Computed values

We ran r²SCAN on Heusler Ru2TiSn (Fm-3m) and found that its unit cell dimension a is 6.253 Å.

As measured, Mn3Ta2O8 (I41/a) has a volume of 11.81 Å³/atom (100 K, diffraction). When Mn$_3$Ta$_2$O$_8$ (I4$_1$/a) is calculated with vdW-DF2, the average volume per atom is 12.9 Å³ per atom.

As measured, MgMoO4 (C2/m) has a formation enthalpy of -329.9 kcal/mol (298 K). We ran BEEF-vdW on β-MgMoO4 (C2/m) and found that its ΔH$_f$ is -2.36 eV/atom.

In the lab, Ca4GdO(BO3)3 (Cm) shows a volume of 12.49 Å³/atom (diffraction). When gadolinium calcium oxoborate (Cm) is calculated with GGA-PBEsol, the average volume per atom is 12.3 Å³ per atom.

In experiments on PbCrO4 (P21/c), the band gap is 2.3 eV. We ran BEEF-vdW on crocoite (lead chromate) and found that its computed band gap is 2.03 eV.

In experiments on Bi2O2(SeO3) (Aem2), the formation enthalpy is -902.5 kJ/mol (polycrystal, 298.15 K, solution calorimetry). We ran r²SCAN+rVV10, corrected for spin-orbit coupling on alpha-Bi2O2(SeO3) (Aem2) and found that its ΔH$_f$ is -1.14 eV/atom.

Experimentally, Mn2SiO4 (Pnma) has a bulk modulus of 128 GPa (olivine, single crystal, 298 K, adiabatic). When Mn2SiO4 (Pnma) is calculated with rVV10, the B$_0$ is 76 GPa.

As measured, VCl3 (R-3) has a = 6.012 Å (BiI3 type). When vanadium(III) chloride (R$\bar{3}$) is calculated with r²SCAN, the unit cell dimension a is 6.140 Å and the lattice constant c is 18.158 Å.

Experimentally, CuBr (F-43m) has a band gap of 3.0 eV (zincblende, direct, approximate). We ran DFT-LDA on gamma-cuprous bromide (F$\bar{4}$3m) and found that its computed band gap is 0.46 eV.

We ran r²SCAN on ceria (CeO2) (Fm-3m) and found that its cohesion energy is 6.94 eV/atom.

In the lab, RbBH4 (Fm-3m) shows a bulk modulus of 14.5 GPa. When cubic RbBH4 (F-43m) is calculated with r²SCAN+D4, the B$_0$ is 15 GPa.

In the lab, La2O3 (Ia-3) shows a volume of 18.62 Å³/atom (diffraction). When cubic lanthanum(III) oxide (Ia$\bar{3}$) is calculated with optB88-vdW, the average volume per atom is 18.4 Å³ per atom.

Experiment gives MnPt (P4/mmm) an ordered moment of 4.3 μB (tetragonal, for Mn, 290 K). We ran MS2 on CuAu-I-type platinum manganese and found that its Mn spin moment is 3.85 μ_B.

As measured, Hf3Si2 (P4/mbm) has a = 7, c = 3.671 Å (U3Si2 type). We ran DFT-LDA on Hf3Si2 (P4/mbm) and found that its unit cell dimension a is 6.924 Å and its lattice constant c is 3.568 Å.

In experiments on CsCl (Pm-3m), a = 4.12 Å (cubic CsCl type, quoted experimental value). When alpha-cesium chloride (Pm$\bar{3}$m) is calculated with B3LYP, the unit cell dimension a is 4.259 Å.

When Cr$_3$Ir (Pm$\bar{3}$n) is calculated with GGA-PBEsol, the ΔH$_f$ is -0.07 eV/atom.

We ran r²SCAN on PrPt$_2$ (Fd$\bar{3}$m) and found that its ΔH$_f$ is -1.11 eV/atom.

When MgCu2 (Fd-3m) is measured, the volume is 14.42 Å³/atom (diffraction). When MgCu2 (Fd-3m) is calculated with MACE-MPA-0 (a learned potential that was trained on PBE), at its own relaxed structure and not DFT's, the average volume per atom is 14.6 Å³ per atom.

Experimentally, PbTe (Fm-3m) has a bulk modulus of 39.8 GPa. When altaite (lead(II) telluride) is calculated with r²SCAN+rVV10, the B$_0$ is 45 GPa.

We ran HSE on Ba3ThSe7 (Imm2) and found that its computed min. direct gap is 1.88 eV.

In experiments on RbH2PO4 (I-42d), a = 7.608, c = 7.296 Å (298 K). When tetragonal RDP is calculated with rev-vdW-DF2, the unit cell dimension a is 7.565 Å and the lattice constant c is 7.255 Å.

When AuGa$_2$ (Fm$\bar{3}$m) is calculated with vdW-DF-cx, the elastic stiffness constant C$_{33}$ is 94.4 GPa, the elastic stiffness constant C$_{44}$ is 23.3 GPa and the elastic stiffness constant C$_{66}$ is 23.3 GPa.

Experiment gives LiGaTe2 (I-42d) a band gap of 2.41 eV (chalcopyrite, single crystal, 298 K). We ran revPBE+D3 on chalcopyrite lithium gallium telluride (I$\bar{4}$2d) and found that its computed min. direct gap is 1.93 eV.

Measurements on Co2MnSn (Fm-3m) find a formation enthalpy of -62.41 kJ/mol (powder, 298 K, high-temperature direct synthesis calorimetry). We ran r²SCANh on full-Heusler Co$_2$MnSn and found that its ΔH$_f$ is -0.09 eV/atom.